Crystal; Space group; System; observed; Theory; Atomic volume [Å³/atom]
BaCa₂SeO₆; R3̄, no. 148; -; -; PBE0; 14.1
MnPtNi₄; Cmmm, no. 65; uniaxially strained by -1.5% along [100]; -; HSE06 hybrid DFT; 12.6
Ta2NbRu6Pt3; C2/m; -; -; TM; 14.7
ReNi₅; P6̄2m, no. 189; -; -; HSE06 hybrid DFT; 11.0
CsNaLiTaS₄; I4̄, no. 82; at p = 2 GPa; -; MACE-MPA-0 (machine-learned potential); 26.6
caesium hexafluorotitanate; Fm3̄m, no. 225; -; Cs2TiF6 (P-3m1): volume 18.59 Å³/atom (295 K, diffraction); vdW-DF2; 21.3
Mg2SSe; P-4m2; -; -; DFT-LDA; 23.9
MgHg₃SeTe₃; R3m, no. 160; -; -; DFT-LDA; 32.1